Calculated properties

At the r2SCAN+D3(BJ) level, C2ClNO [P-1, #2] (remark: doubtful) shows a hole mass (harmonic mean over directions) of 4.298 m_e. At the vdW-DF2 level, Ba2CoCuN2 [Pmmm, #47] shows a net moment of 0.00 μB per atom. At the HSE06 level, Mg2HfZrN4 [P2/m, #10] (-1% (001) biaxial strain) shows a volume of 11.1 Å³ per atom. According to HSE06, Pb5Mg2Se2Te5 [R3m, #160] has a computed smallest direct gap of 1.022 eV. At the LDA level, Mg3Cu4In [I4/mmm, #139] shows a volume of 14.9 Å³ per atom. According to MACE-MPA-0 (machine-learned potential), CdGeZn2O4 [P2/m, #10] has a shear modulus (Hill average) of 42.33 GPa, a Young's modulus (Hill average) of 115.5 GPa, a Poisson's ratio (Hill average) of 0.364, a longitudinal speed of sound in a polycrystal of 5.452 km/s, a transverse speed of sound in a polycrystal of 2.523 km/s and an elastic Debye temperature of 371.1 K. According to PBEsol, Heusler TaCo2Al (+1% (001) biaxial strain) has a density of states within about 0.2 eV of the Fermi level of 0.423 states/eV per atom, a mean Fermi velocity of 2.888 10⁵ m/s, a spin polarisation near the Fermi level of 20.12 %, a largest spin moment on one atom of 0.977 μB, an energy relative to the unstrained cell of 2.488 meV/atom and a mean in-plane stress, positive in tension of 3.193 GPa. When unstrained TaCo2Al (Fm-3m) is measured, the ordered moment is 0.75 μB (for Co). At the DD-RSH-CAM level, C18H10Cl2O2Se2 [P-1, #2] (pressure: 2 GPa) shows a computed band gap of 2.41 eV. At the LDA level, Rh2CoSi [I4/mmm, #139] shows a magnetocrystalline anisotropy per volume (positive for an easy axis) of -2.385 MJ/m³, an orbital moment of the most magnetic element of 0.100 μB, a Poisson's ratio (Hill average) of 0.342, a longitudinal speed of sound in a polycrystal of 6.221 km/s, a transverse speed of sound in a polycrystal of 3.052 km/s and an elastic Debye temperature of 445.6 K. At the r²SCAN level, BaSrSc4O8 [F-43m] shows a volume of 14.7 Å³ per atom. At the HSE12 level, Hf2Si [I4/mcm, #140] shows a volume of 18.7 Å³ per atom. At the PBEsol+D3 level, C2H2Cl4 [P21/c, #14] shows a volume of 16.0 Å³ per atom. When it is measured, the volume is 18.25 Å³/atom (150 K, diffraction). According to PBEsol, Mg3CdF8 [Cmmm, #65] (-1.5% (100) biaxial strain) has a volume of 11.7 Å³ per atom. At the mBEEF level, CsGeBiBr6 [P312, #149] shows a mean electron mass of 0.82 electron masses. At the r²SCAN level, Al4W5 [P-3m1] shows a density of 12.36 g/cm³, a mean distance to the nearest neighbour of 2.611 Å, a lattice constant a of 4.460 Å, a lattice constant c of 8.007 Å and a mean distance from the Al site to its 14 nearest neighbours of 2.891 Å. According to WC, YSc2Au3 [P4/mmm, #123] has a reflectance at 589 nm of 37.99 %, a refractive index at 589 nm of 1.600, an extinction coefficient at 589 nm of 1.887, a refractive index at 193 nm of 1.427 and an extinction coefficient at 193 nm of 2.385. At the r²SCAN level, ZrIr2Au [P4/mmm] (+2% uniaxial strain along [001], other dimensions held) shows a density of states within about 0.2 eV of the Fermi level of 0.775 states/eV per atom, a mean Fermi velocity of 3.288 10⁵ m/s and a uniaxial stress, positive in tension of 6.838 GPa. At the PBEsol level, CoNi [P4/nmm] shows a density of states within about 0.2 eV of the Fermi level of 1.136 states/eV per atom, a mean Fermi velocity of 2.877 10⁵ m/s, a spin polarisation near the Fermi level of -72.06 %, a largest spin moment on one atom of 1.634 μB, a magnetocrystalline anisotropy (positive for an easy axis) of -0.027 meV/atom and a magnetocrystalline anisotropy per volume (positive for an easy axis) of -0.425 MJ/m³. Measurements on Co0.5Ni0.5 (alloy, Fm-3m) find a magnetic anisotropy constant of -0.0108 MJ/m³ (293 K, K1; composition in %). Measurements on CoNi (alloy, Fm-3m) find an ordered moment of 1.8 μB (for Co, neutron diffuse scattering). At the HSE06 level, Hg4P6N12S [I-43m] shows a computed band gap of 3.42 eV. At the HSE06 level, In5AlAs2P4 [P1, #1] (+0.5% (010) biaxial strain) shows a computed smallest direct gap of 1.451 eV, a hole mass (harmonic mean over directions) of 0.234 m_e, an energy relative to the unstrained cell of 0.460 meV/atom and a mean in-plane stress, positive in tension of 0.576 GPa. According to rev-vdW-DF2, NbWMoSe6 [P3m1, #156] (keeping the NbWMoS6 lattice) has a density of states within about 0.2 eV of the Fermi level of 0.333 states/eV per atom. According to HSE06, BaCaAg4Ge2S8 [P222, #16] has a computed smallest direct gap of 1.456 eV. At the rVV10 level, C13H9BrN2O2S [P21/c] shows an energy of formation of -0.14 eV per atom. At the SevenNet-l3i5+D3(BJ) (machine-learned potential) level, Y2ScInO6 [R-3, #148] shows an energy of formation of -3.05 eV per atom.